DFT results

K2SiTe3 (C2/m) was studied in r2SCAN+rVV10, where its volume equals 37.6 Å³/atom. Within r2SCAN, DyPtGe (Pnma) is found to have a volume of 19.2 Å³/atom. When DyPtGe (Pnma) is measured, the volume is 19.21 Å³/atom (diffraction). gold sesquioxide (Fdd2) was studied in r2SCAN+rVV10, where its volume equals 13.0 Å³/atom. Experimentally, it has a volume of 12.95 Å³/atom (diffraction). Within r2SCAN, LaTiNbO6 (Pna2_1) is found to have a volume of 12.6 Å³/atom. Within r2SCAN, Sr2CaGa (Cmcm) is found to have a volume of 39.4 Å³/atom. Within PBE, tellurium(IV) oxide (P2_1/c) is found to have a volume of 17.0 Å³/atom. Experiment gives TeO2 (P41212) a volume of 14.66 Å³/atom (diffraction). Ho9Ti6TaO28 (Cm) was studied in r2SCAN, where its volume equals 12.1 Å³/atom. Li2H (R-3m) was studied in r2SCAN, where its volume equals 11.8 Å³/atom. ordered LiHg0.5Cd0.5 (F-43m) was studied in PBEsol, where its volume equals 17.9 Å³/atom. Within HSE06, CuInSi4As4 (P1) is found to have a volume of 21.9 Å³/atom. Within r2SCAN, ErSc3O6 (Ia-3) is found to have a volume of 12.5 Å³/atom. MnFeAs (F-43m) was studied in PBE, where its volume equals 13.9 Å³/atom. Measurements on MnFeAs (P4/nmm) find a volume of 14.00 Å³/atom (diffraction). Within PBEsol, La5ThTl2 (P4/mmm) is found to have a volume of 30.4 Å³/atom. PbSn(BF4)F3 (Cc) was studied in r2SCAN, where its volume equals 16.0 Å³/atom. Within r2SCAN+rVV10, CdBeGeSe4 (I-4) is found to have a volume of 23.9 Å³/atom. Within HSE06, NaMgSb (P4/nmm) is found to have a volume of 27.5 Å³/atom. Experimentally, it has a volume of 27.57 Å³/atom (diffraction). Cs3Tl5 (C2/c) was studied in r2SCAN+rVV10, where its volume equals 42.3 Å³/atom. K2Ba2TeS4 (C2/m) was studied in r2SCAN, where its volume equals 31.8 Å³/atom. Within r2SCAN+rVV10, stannous monofluorophosphate (P-3) is found to have a volume of 17.4 Å³/atom. In the lab, SnPO3F (P21/c) shows a volume of 14.88 Å³/atom (diffraction). PtTe (P6_3/mmc) was studied in r2SCAN+rVV10, where its volume equals 21.6 Å³/atom. Experiment gives it a volume of 19.93 Å³/atom (diffraction). CsCu2Br3 (Cmcm) was studied in r2SCAN+rVV10, where its volume equals 27.9 Å³/atom. Experimentally, CsCu2Br3 (Cmcm) has a volume of 29.52 Å³/atom (diffraction). Within r2SCAN, LiMgSn (F-43m) is found to have a volume of 24.9 Å³/atom. ScHfN2 (Fd-3m) was studied in r2SCAN, where its volume equals 11.5 Å³/atom. K4MgCr3O12 (P-3) was studied in r2SCAN, where its volume equals 16.5 Å³/atom. LaPb (P4/mmm) (no spin) was studied in r2SCAN, where its volume equals 31.6 Å³/atom. Within r2SCAN+rVV10, KIO3 (Pna21) is found to have a volume of 17.2 Å³/atom. Measurements on KIO3 (P1) find a volume of 17.76 Å³/atom (diffraction). Within r2SCAN, Ti2CuBe16 (R3m) is found to have a volume of 9.0 Å³/atom. Within HSE06, Ag3TaTe4 (P-43m) is found to have a volume of 34.5 Å³/atom. Within r2SCAN+rVV10, GeBrCl (Pnma) is found to have a volume of 28.1 Å³/atom. Sr2Cd3P (P-3m1) was studied in r2SCAN, where its volume equals 30.4 Å³/atom. Within PBE, CaAg2Si2 (I4/mmm) is found to have a volume of 19.4 Å³/atom. PbZr(BO3)2 (R-3) was studied in r2SCAN, where its volume equals 12.4 Å³/atom.